r2SCAN gives TiRe4N3 (space group P63/mmc) a formation energy per atom of -0.49 eV atom⁻¹.

r2SCAN+rVV10 gives the (112̄1) facet of Be₇SnTe₈ (space group P3m1) a surface formation energy of 0.53 J/m².

a learned potential, harmonic, on a structure that the potential relaxed and DFT didn't predicts that La2CeGd2Cu2TiO12 (space group P21/c) has a MLIP-predicted lowest ω_opt(Γ) (< 0 if imaginary) of -24 cm-1, a highest zone-centre mode wavenumber from an ML force field neglecting LO/TO splitting of 784 cm-1, a lowest phonon frequency at cell-doubling wavevectors from a machine-learning potential (negative if imaginary) of -23 cm-1, a frequency of the most unstable phonon mode with a machine-learned interatomic potential (negative, or 0 if all modes are stable) of -24 cm-1 and a maximum phonon frequency (machine-learning potential) of 796 cm-1.

r2SCAN gives spinel CuTi₂S₄ a magnetic moment of 0.11 μB per atom.

r2SCAN+rVV10 predicts that Li₂CuP (space group F4̄3m) has a G-modulus of 56 GPa and a Young's modulus of 136 GPa.

the Boltzmann equation for a metal (on r2SCAN's electron-phonon coupling, with PBEsol's spin-orbit correction) predicts that Sc4SnSb3 (space group Pm-3m) (spin-orbit: if heavy) has a ρ_ph(300 K) of 24.06 μΩ cm, a phonon-limited resistivity at 300 K along the most conductive direction (r2SCAN, with any spin-orbit correction) of 24.06 μΩ cm, a ratio of worst-direction to best-direction resistivity in r2SCAN, after any SOC correction of 1.00, an electron MFP at 300 K (r²SCAN, incl. SOC correction if any) of 13.5 nm, a Drude relaxation time at 300 K (r2SCAN, with any spin-orbit correction) of 20.8 fs and a 300 K resistivity of 8-nm-wide square nanowires from r2SCAN, corrected for spin-orbit interaction where applicable of 64.8 μΩ cm.

r2SCAN+D4 gives W₂Si₃As₃S₄ (space group P6̄) a theoretical density of 5.22 g/cm³.

r2SCAN predicts that Co₂Pd₃ (space group R3̄m) has a formation energy per atom of 0.05 eV atom⁻¹.

Boltzmann equation in r2SCAN predicts that CsHgGaSe3 (space group C2/c) (temperature: 300) has a mean κ_lat at T = 300 K obtained by solving the phonon Boltzmann equation with r2SCAN force constants of 0.51 W/(m K), a minimum principal component of κ_ph(300 K) from the BTE at the r²SCAN level of 0.26 W/(m K), a ratio of κ_L in the most conductive direction to that in the least conductive at 300 K (Boltzmann transport, r²SCAN) of 2.44, a mean relative phonon linewidth at 300 K (r2SCAN) of 5.0 % and a wave-like tunneling fraction of the lattice thermal conductivity at 300 K calculated with r2SCAN of 35 %.

r2SCAN+rVV10 gives K₃TeSe₂Cl (space group Amm2) a bulk modulus B of 19 GPa.

a thermal average over PBEsol's bands (fitted to HSE06's) predicts that 3C-SiC (carriers: electrons) has a conduction-band conductivity mass m*_σ based on HSE06 band energies of 0.291 m_0.

r2SCAN gives the (331) facet of Ga₄GeAs₃ (space group P4̄3m) a surface formation energy of 0.74 J/m².

r2SCAN gives Lu2Si2O7 (space group P21/c) a G-modulus of 74 GPa and a Young's modulus of 191 GPa. Measurements on Lu2Si2O7 (C2/m) find a Young's modulus of 178 GPa.

r2SCAN+U gives CaFeSb₄O₁₂ (space group P1̄) a mean atomic volume of 12.6 Å³/atom.

r2SCAN gives Ga₂Al₃SeI₈Br (space group P1) a bulk modulus B of 5 GPa.

r2SCAN predicts that LaTcO₅ (space group Cc) has a magnetic moment of 0.00 μB per atom.

r2SCAN predicts that K₃NaBaW₃O₁₂ (space group Ia3̄) has a formation energy per atom of -2.48 eV atom⁻¹.

r2SCANh gives ordered CsMg₀.₅Cd₀.₅AuTe₂ (space group C222) a formation energy per atom of -0.86 eV atom⁻¹.

r2SCAN gives BaLaVMoO₆ (space group F4̄3m) a magnetic moment of 0.00 μB per atom.

a fit to the RPA's screening (on r2SCAN's bands) predicts that Ba₇Cd₂Zn₄Hf₄O₂₁ (space group Cm) has an inverse screening radius of 1.37 Å⁻¹.

r2SCAN predicts that the (013) facet of In₁₈O₁₉ (space group Imm2) has a surface formation energy of 0.70 J/m².

r2SCAN predicts that the (101) facet of Li₂In₃Ge₃ (space group Imm2) has a surface formation energy of 0.65 J/m².

r2SCAN gives the (111̄) facet of ordered CaZr₀.₂₅Ti₀.₇₅SiO₅ (space group P1̄) an ionization potential of 6.73 eV.

Boltzmann equation in r2SCAN gives HgAs₂ (space group P4₃2₁2) a relative coherence contribution to the lattice thermal conductivity at 300 K (BTE, r2SCAN) of 4.06 %, a ratio of κ_L in the most conductive direction to that in the least conductive at 300 K (Boltzmann transport, r²SCAN) of 1.12, a minimum principal component of κ_ph(300 K) from the BTE at the r²SCAN level of 1.24 W/(m K), a mean relative phonon linewidth at 300 K (BTE, r2SCAN) of 1.52 % and a mean κ_lat at T = 300 K obtained by solving the phonon Boltzmann equation with r2SCAN force constants of 1.29 W/(m K).

r2SCAN predicts that Cu₅S₂Cl₃ (space group Cm) has a transparency bandwidth above the lowest plasmon energy of 0.24 eV, a bandwidth of hyperbolic dispersion of 0.20 eV, a C* of 5, a lightness L* of 31, an a* value of 5 and a b* component in CIE L*a*b* color space of 2.

phonons alone in PBEsol, at 300 K predicts that V₃MoN₄ (space group P6̄m2) has an electron mean free path at 300 K of 17.6 nm.

r2SCAN+DMFT at 600 K gives KBa₂CrMo₂O₉ (space group P3̄m1) (double counting: following, bands: r2scan, kelvin: 600) a change in resistivity ρ on lowering the assumed scattering rate from Γ to Γ/10 of 48 %.

Boltzmann equation in PET-MAD, on a structure that the potential relaxed and DFT didn't predicts that AlNbO₃ (space group Pca2₁) (temperature: 300) has an average lattice thermal conductivity at 300 K from the Boltzmann transport equation with a machine-learned potential of 34.18 W/(m K), a maximum directional lattice thermal conductivity κ_lat at T = 300 K (BTE with MLIP force constants) of 52.62 W/(m K), a min. principal κ_L (300 K, BTE, MLIP) of 7.31 W/(m K), a max-to-min anisotropy ratio of the phonon thermal conductivity at 300 K from BTE calculations with a machine-learned force field of 7.20, a mean phonon thermal conductivity κ_ph at 300 K for isotopically pure material (Boltzmann transport, machine-learned force field) of 34.21 W/(m K) and an avg. phonon linewidth/frequency (300 K, BTE, ML potential) of 0.68 %.

Boltzmann equation in PET-MAD, on a structure that the potential relaxed and DFT didn't predicts that SrLaNiRhC₄ (space group P4₁) (temperature: 300) has an average lattice thermal conductivity at 300 K from the Boltzmann transport equation with a machine-learned potential of 6.24 W/(m K), a maximum directional lattice thermal conductivity κ_lat at T = 300 K (BTE with MLIP force constants) of 6.36 W/(m K), a min. principal κ_L (300 K, BTE, MLIP) of 6.18 W/(m K), a max-to-min anisotropy ratio of the phonon thermal conductivity at 300 K from BTE calculations with a machine-learned force field of 1.03, a mean phonon thermal conductivity κ_ph at 300 K for isotopically pure material (Boltzmann transport, machine-learned force field) of 6.27 W/(m K) and an avg. phonon linewidth/frequency (300 K, BTE, ML potential) of 1.05 %.

r2SCAN+rVV10 predicts that ordered In₁.₂Ga₀.₈Te₅ (space group I4̄) has a formation energy per atom of -0.29 eV atom⁻¹.

r2SCAN gives ordered SnSe₀.₂S₀.₈ (space group Ama2) a theoretical density of 5.04 g/cm³, a signed distance to the hull of all other phases (positive above) of 21 meV/atom and an E_coh of 3.52 eV atom⁻¹.

Meep, on r2SCAN with the gap of HSE06 gives CaGa₂N₂ (space group R3̄m) a wire-grid ER (193 nm) of 32.6 dB and a wire grid polariser transmission at 193 nm of 24 %.